[PBE+D3(BJ)] InTe in C2/m: V/N = 30.5 Å3/atom [experiment: InTe (Fm-3m): volume 29.22 Å³/atom (diffraction)]
[DFT-PBE] Ga5AlP6 in Cm: ρ_calc = 3.723 g/cm³, avg. NN distance rNN = 2.380 Å, unit-cell edge length a = 14.45 Å, unit-cell edge length b = 3.883 Å, unit-cell edge length c = 9.279 Å, ∠(a, c) of the conventional cell = 105.8 degrees
[DFT-HSE06] ordered GeZr0.5Ti0.5O3 in I4mm, at 5 GPa: calculated direct gap Eg,dir = 3.430 eV
[DFT-r2SCAN] Mn2Nb2VO8 in C2/c: net spin moment = 0.00 μB per atom
[HSE06@PBE] Mg3ZnO4 in Imm2, +1% uniaxial strain along [100]: calculated E_gap = 4.09 eV
[GW (G0W0@LDA)] rocksalt KCl in Fm-3m: calculated direct gap Eg,dir = 7.978 eV [experiment: band gap 8.5 eV (NaCl type)]
[DFT-PBE] WMo2CrN4 in P3m1, -0.5% (0001) biaxial strain (remark: doubtful): unit-cell edge length a = 2.827 Å, unit-cell edge length c = 11.13 Å, ρ_calc = 10.43 g/cm³, avg. NN distance rNN = 2.120 Å, minimum distance from Mo to its nearest neighbors = 2.146 Å, longest Mo bond length in the first coordination shell = 2.240 Å
[DFT-PBE] LaLuAl2O6 in R32 (remark: doubtful): directionally averaged hole effective mass (harmonic mean) = 0.948 m₀
[DFT-PBEsol] tetragonal rutile SnO2, +2% (001) biaxial strain: calculated E_gap = 0.76 eV [experiment: unstrained SnO2 (tetragonal, P42/mnm): band gap 3.6 eV]
[PET-OMAD-S (machine-learned potential)] Sn2GePb2 in Imm2: ΔEf = 0.17 eV atom⁻¹
[DFT-PBE] ordered Ba0.5Sr0.5RuO3 in Imm2, +2% (001) biaxial strain: density of electronic states g(E) within roughly 0.2 eV on either side of the Fermi level = 0.433 states/eV per atom, degree of spin polarisation around EF = -20.31 %, largest single-site spin moment (m_max) = 1.219 μB
[PET-OMat-S (machine-learned potential)] BaTaAu4Al4 in P4mm: stiffness matrix element C44 = 2.73 GPa, νH = 0.444